Computed values

Lu3C2Sb [#194], (10-10) surface plane | r2SCAN meta-GGA | E_vac − E_F 3.7 eV
Hf24FeGe15 [#44] | r2SCAN meta-GGA | modulus of rigidity 91 GPa | tensile modulus 224 GPa
Li2Zr4O9 [#165] | r2SCAN meta-GGA | STH level depth 2.09 eV | self-trapped hole (STH) binding energy 0.801 eV
Mg6AuIn3 [#11], (113) surface plane | r2SCAN meta-GGA | E_vac − E_F 3.9 eV
NbW2O8 [#11] | r2SCAN+rVV10 | enthalpy of formation -2.4 eV atom⁻¹
Y6As5Te [C2/m] | r2SCAN+rVV10 | bulk modulus B_0 81 GPa
Ba3La4O9 [R3] | HSE06 hybrid DFT | computed minimum vertical gap between the valence and conduction bands 4.40 eV | computed band-gap energy (incl. SOC) 4.35 eV | density 5.87 g cm⁻³ | energy relative to competing phases 47 meV per atom
Re3Se4Cl [#2], arsenic substituting for selenium | the study of a defect (r2SCAN+rVV10, along one configuration coordinate) | RT width of the acceptor PL band 0.12 eV
KSn2Se4 [#8] | r2SCAN meta-GGA | computed minimum vertical gap between the valence and conduction bands 1.81 eV
Cu11Ag9 [Cm], (20-1) surface | the study of adsorption in HSE06 (starting from r2SCAN's structures) (remark: on one of two sides that nearly tie) | S adsorption energy (HSE06) -1.126 eV
Sb3AsTe6 [#160] | r2SCAN+rVV10 | modulus of rigidity 21 GPa | tensile modulus 51 GPa
Hf5O2N5 [#12], (101) surface plane | r2SCAN meta-GGA | E_surf 1.5 J m-2
La9Al5S21 [P63], (10-12) surface | r2SCAN meta-GGA | E_surf 0.8 J m-2
HfBeB [#194] | r2SCAN meta-GGA | net spin moment 0.0 μB/atom
monoclinic palladium diselenide, compare: elements | DFT (PBEsol) | V_0 (PBEsol) 19.16 Å3/atom | energy of formation ΔE_f (GGA-PBEsol) -0.338 eV atom⁻¹ [measured: PdSe2 (Pbca): volume 21.20 Å³/atom (diffraction)]
orthorhombic perovskite calcium titanate | r2SCAN+U+rVV10 | enthalpy of formation -3.5 eV atom⁻¹ [measured: formation enthalpy -1660.6 kJ/mol (298 K)]
NiGe2 [Cmce], (201) surface, no spin | RPBE | E_vac − E_F 4.4 eV
TaNb2O6 [#136] | DFT (PBEsol) | net spin moment 0.0 μB/atom
Mg2TeSe [R3m], interstitial Li | a hydrogen-like model (on r2SCAN+rVV10's band mass) (remark: a hydrogen-like estimate) | position of the defect's donor level below E_CBM 0.06 eV | distance of the deepest charge transition level from the closer band edge 0.06 eV
HfBe2 [#191] | r2SCAN meta-GGA | bulk modulus B_0 131 GPa
Ba2GeO4 [I4/mmm] | r2SCAN+U | enthalpy of formation -2.6 eV atom⁻¹
La2PdO4 [#64], neutral oxygen vacancy | r2SCAN meta-GGA | change in net magnetic moment per vacancy 0.00 μB
bismuth scandate [#161], start: r²SCAN | G₀W₀@r2SCAN | smallest direct energy gap from single-shot GW with r²SCAN orbitals and eigenvalues 4.69 eV | offset of the smallest direct gap above the band gap in G0W0 starting from r2SCAN 0.12 eV
Y5Pt2Bi [#140] | r2SCAN meta-GGA | density 8.25 g cm⁻³ | energy relative to competing phases 8 meV per atom | crystal binding energy relative to isolated atoms 5.31 eV atom⁻¹ | electronic DOS g(E_F) 0.80 per eV per atom
NiAs-type nickel(II) sulfide | HSE06 hybrid DFT | computed minimum vertical gap between the valence and conduction bands 2.56 eV
BaCu3O4 [Cmmm], (110) surface | RPBE (remark: relaxed again to a volume 9% larger than its try's) | adsorption energy of OH calculated with the RPBE functional -0.14 eV
ScZr2N3 [#186] | r2SCAN meta-GGA | bulk modulus B_0 242 GPa
Ta3Al [#63], (110) surface plane | RPBE | N adsorption energy (RPBE) -2.25 eV
AgAlS2 [P3m1] | r2SCAN, without spin-orbit coupling, over all directions | CBM effective mass 0.27 m0
LaBiO3 [#161], interstitial magnesium | r2SCAN, against HSE06's band edges | position of the defect's donor level below E_CBM 1.78 eV | energy of the defect's acceptor level (E_VBM = 0) 2.86 eV | distance of the deepest charge transition level from the closer band edge 1.78 eV
Pb7CdTi12O32 [#8] | HSE06+D3 | mean atomic volume 13 Å3/atom
ordered W0.25Mo0.75 [#225], (211) surface plane | r2SCAN meta-GGA | E_surf 3.3 J m-2